DFT-PBEsol run on Pt₂NiRu₃ (space group R3m) finished: DOS within ~0.2 eV of E_F = 1.196 states/eV per atom
hybrid DFT (HSE06) run on MgGeO₃ ilmenite, -1% uniaxial strain along [1-100] finished: electron effective mass = 0.35 m0
r²SCAN+D3(BJ) run on In₄Ga₂Te₃Se₃ (space group P3m1) finished: hole effective mass m_h* harmonically averaged over directions = 0.189 m0
PBEsol+DMFT run on NbGeO₄ (space group Cmmm), +2% biaxial strain in the (001) plane, other dimensions held finished: largest persistent d-electron local moment in the paramagnet = 0.180 μ_B, largest unscreened (instantaneous) d-shell local moment = 1.431 μ_B, quasiparticle mass enhancement = 1.162
DFT (r2SCAN) run on ZrGe₂O₆ (space group P-31m) finished: hole effective mass m_h* harmonically averaged over directions = 1.921 m0, modulus of rigidity (Hill average) = 126.0 GPa, Young's modulus E in the Hill approximation = 320.7 GPa, elastic stiffness coefficient c11 = 423.5 GPa, elastic stiffness coefficient c12 = 169.5 GPa
DFT (r2SCAN) run on Al₅N₂PAs₂ (space group R3m), R3m order with 10% unlike pairs finished: ρ_calc = 3.365 g cm⁻³, mean nearest-neighbour distance = 2.123 angstrom, cell length a = 3.615 angstrom, c lattice constant = 89.92 angstrom
DD-r²SCANH run on MgS (space group F-43m) finished: computed bandgap energy = 5.7 eV
MACE-MPA-0 (machine-learned potential) run on Mn₅In (space group Cmmm), -1% uniaxial strain along [010] finished: strain-induced change in total energy = 0.343 meV atom⁻¹, uniaxial normal stress (compression negative) = -0.799 GPa
DFT-PBEsol run on Pb2SnCdTe4 (space group R-3m) finished: formation enthalpy = -0.3 eV atom⁻¹
SevenNet-0 (machine-learned potential) run on Na₂SnH₅F (space group I4mm) (remark: doubtful: it relaxed to a cell whose proportions differ from the given one's by over 8%) finished: average volume per atom = 14 Å^3/atom
rev-vdW-DF2 run on C₁₃H₁₆Ru (space group P-1), at 2 GPa finished: average volume per atom = 8 Å^3/atom; vs experiment: C13H16Ru (P-1) at ambient pressure: volume = 8.54 Å³/atom (100 K, diffraction)
hybrid DFT (HSE06) run on Pb₄CdTe₅ (space group I4/mmm), +1% biaxial strain in the (001) plane finished: computed E_g^dir = 1.345 eV, strain-induced change in total energy = 2.067 meV atom⁻¹, mean in-plane stress (negative in compression) = 1.012 GPa